Calculated properties

K2ReCl2F4 in C2/m / r2SCAN meta-GGA / largest atomic magnetic moment: 1.43 μ_B / μ_0M_s: 0.00 T / lowest energy among non-FM spin configurations, referenced to FM: -2 meV per magnetic atom
FeHfNS₂ in C2/m, no. 12 / r²SCAN+rVV10 / largest atomic magnetic moment: 3.53 μ_B / μ_0M_s: 0.00 T / lowest energy among non-FM spin configurations, referenced to FM: -333 meV per magnetic atom
YMn2Co2Ga2Ge2 in I4mm / r2SCAN meta-GGA (remark: the magnetic order is undecided) / largest atomic magnetic moment: 3.60 μ_B / μ_0M_s: 0.12 T / magnitude of the spin polarization at the Fermi level: 3 % / lowest energy among non-FM spin configurations, referenced to FM: -9 meV per magnetic atom
Mg₂ZrAu in P4/mmm, no. 123 / r2SCAN meta-GGA (remark: the magnetic order is undecided) / largest atomic magnetic moment: 0.52 μ_B / μ_0M_s: 0.00 T / magnitude of the spin polarization at the Fermi level: 0.00 % / lowest energy among non-FM spin configurations, referenced to FM: -2 meV per magnetic atom
MgNiO(BO3) in Pnma / r²SCAN+U / largest atomic magnetic moment: 1.04 μ_B / μ_0M_s: 0.00 T / lowest energy among non-FM spin configurations, referenced to FM: -1 meV per magnetic atom
AcCoNi₄ in Cmmm, no. 65 / DFT (PBEsol) / largest atomic magnetic moment: 1.42 μ_B / μ_0M_s: 0.36 T / magnitude of the spin polarization at the Fermi level: 72 % / lowest energy among non-FM spin configurations, referenced to FM: 48 meV per magnetic atom
BaMn₃Se₄ in Cm, no. 8 / r2SCAN meta-GGA / largest atomic magnetic moment: 4.27 μ_B / μ_0M_s: 0.00 T / lowest energy among non-FM spin configurations, referenced to FM: -128 meV per magnetic atom
Sr₂TaP₂ in C2/m, no. 12 / r2SCAN meta-GGA / largest atomic magnetic moment: 0.19 μ_B / μ_0M_s: 0.00 T / magnitude of the spin polarization at the Fermi level: 0.00 % / lowest energy among non-FM spin configurations, referenced to FM: -4 meV per magnetic atom
TaRe₃Co₈B₄ in Pm, no. 6 / r2SCAN meta-GGA / largest atomic magnetic moment: 0.96 μ_B / μ_0M_s: 0.00 T / magnitude of the spin polarization at the Fermi level: 0.00 % / lowest energy among non-FM spin configurations, referenced to FM: -12 meV per magnetic atom
PbFe2O4 in P1 / HSE06 hybrid DFT / largest atomic magnetic moment: 3.72 μ_B / μ_0M_s: 0.00 T / lowest energy among non-FM spin configurations, referenced to FM: -296 meV per magnetic atom
PdCrSe3 in P21/m / r²SCAN+rVV10 (remark: the magnetic order is undecided) / largest atomic magnetic moment: 3.17 μ_B / μ_0M_s: 0.09 T / magnitude of the spin polarization at the Fermi level: 2 % / lowest energy among non-FM spin configurations, referenced to FM: -9 meV per magnetic atom
FeO₂ in C2/m, no. 12 / r²SCAN+U+rVV10 / largest atomic magnetic moment: 1.93 μ_B / μ_0M_s: 0.00 T / lowest energy among non-FM spin configurations, referenced to FM: -1.9 meV per magnetic atom
Sr₈Ni₄O₁₅ in C2/m, no. 12 / r2SCAN meta-GGA / largest atomic magnetic moment: 0.64 μ_B / μ_0M_s: 0.00 T / magnitude of the spin polarization at the Fermi level: 0.00 % / lowest energy among non-FM spin configurations, referenced to FM: -38.4 meV per magnetic atom
SrMnWO₆ in P-1, no. 2 / r²SCAN+U / largest atomic magnetic moment: 2.52 μ_B / μ_0M_s: 0.00 T / lowest energy among non-FM spin configurations, referenced to FM: -22 meV per magnetic atom
KSr₂Ni₂O₆ in C2, no. 5 / r²SCAN+U / largest atomic magnetic moment: 1.97 μ_B / μ_0M_s: 0.00 T / lowest energy among non-FM spin configurations, referenced to FM: -5 meV per magnetic atom
V₅Mn₂Zn₃ in C2/m, no. 12 / r2SCAN meta-GGA (remark: the magnetic order is undecided) / largest atomic magnetic moment: 3.32 μ_B / μ_0M_s: 0.00 T / magnitude of the spin polarization at the Fermi level: 0.00 %
Cr₄B in Cmcm, no. 63 / r2SCAN meta-GGA / largest atomic magnetic moment: 2.42 μ_B / μ_0M_s: 0.00 T / magnitude of the spin polarization at the Fermi level: 0.00 %
SrCoN in Pbcm / DFT (PBEsol) (remark: the magnetic order is undecided) / largest atomic magnetic moment: 0.52 μ_B / μ_0M_s: 0.00 T / magnitude of the spin polarization at the Fermi level: 0.00 % / lowest energy among non-FM spin configurations, referenced to FM: -4 meV per magnetic atom
CuTaWO₇ in P1, no. 1 / r²SCAN+rVV10 / largest atomic magnetic moment: 0.71 μ_B / μ_0M_s: 0.02 T / lowest energy among non-FM spin configurations, referenced to FM: -8 meV per magnetic atom
CrSn3P4 in P4/mmm / r²SCAN+rVV10 / largest atomic magnetic moment: 3.27 μ_B / μ_0M_s: 0.00 T / magnitude of the spin polarization at the Fermi level: 0.00 % / lowest energy among non-FM spin configurations, referenced to FM: -17 meV per magnetic atom
BeFeCrO₄ in Pnma, no. 62 / r²SCAN+U / largest atomic magnetic moment: 3.97 μ_B / μ_0M_s: 0.00 T / lowest energy among non-FM spin configurations, referenced to FM: -94.7 meV per magnetic atom
Y₆CrTe₂ in P-62m, no. 189 / r2SCAN meta-GGA / largest atomic magnetic moment: 3.53 μ_B / μ_0M_s: 0.00 T / magnitude of the spin polarization at the Fermi level: 0.00 % / lowest energy among non-FM spin configurations, referenced to FM: -19 meV per magnetic atom
MnO in P-6m2, no. 187 / r²SCAN+U / largest atomic magnetic moment: 3.82 μ_B / μ_0M_s: 0.00 T / lowest energy among non-FM spin configurations, referenced to FM: -130 meV per magnetic atom; vs experiment: MnO (Fm-3m): ordered moment 4.892 μB (for Mn, bulk)
cubic SrTcO₃ / r2SCAN meta-GGA / largest atomic magnetic moment: 1.46 μ_B / μ_0M_s: 0.00 T / lowest energy among non-FM spin configurations, referenced to FM: -440 meV per magnetic atom; vs experiment: SrTcO3 (Pnma): ordered moment 2.13 μB (for Tc, at a low temperature)
CoSbF₆ in P-1, no. 2 / r²SCAN+U+rVV10 / largest atomic magnetic moment: 2.66 μ_B / μ_0M_s: 0.00 T / lowest energy among non-FM spin configurations, referenced to FM: -13 meV per magnetic atom
CuGa3O6 in P2/c / r2SCAN meta-GGA / largest atomic magnetic moment: 0.88 μ_B / μ_0M_s: 0.00 T / lowest energy among non-FM spin configurations, referenced to FM: -104 meV per magnetic atom
KFe(HAsO₄)(H₂AsO₄)₂·H₂O in Pc, no. 7 / r²SCAN+U+rVV10 / largest atomic magnetic moment: 4.05 μ_B / μ_0M_s: 0.00 T / lowest energy among non-FM spin configurations, referenced to FM: -2 meV per magnetic atom
Y2ZnNiSe5 in P-4m2 / r²SCAN+rVV10 / largest atomic magnetic moment: 1.02 μ_B / μ_0M_s: 0.00 T / magnitude of the spin polarization at the Fermi level: 0.00 %
NaCa₆Ni₃O₁₂ in C2, no. 5 / r²SCAN+U / largest atomic magnetic moment: 1.95 μ_B / μ_0M_s: 0.00 T / lowest energy among non-FM spin configurations, referenced to FM: -2 meV per magnetic atom
Ca₃Fe₃As₅P in P-1, no. 2 / r2SCAN meta-GGA / largest atomic magnetic moment: 2.76 μ_B / μ_0M_s: 0.00 T / magnitude of the spin polarization at the Fermi level: 0.00 % / lowest energy among non-FM spin configurations, referenced to FM: -255 meV per magnetic atom
Cr2Th3N6 in I4/mmm / r2SCAN meta-GGA / largest atomic magnetic moment: 1.74 μ_B / μ_0M_s: 0.00 T / magnitude of the spin polarization at the Fermi level: 0.00 % / lowest energy among non-FM spin configurations, referenced to FM: -97.6 meV per magnetic atom
Y2RuO6 in P2/c / r2SCAN meta-GGA / largest atomic magnetic moment: 0.92 μ_B / μ_0M_s: 0.00 T / lowest energy among non-FM spin configurations, referenced to FM: -13 meV per magnetic atom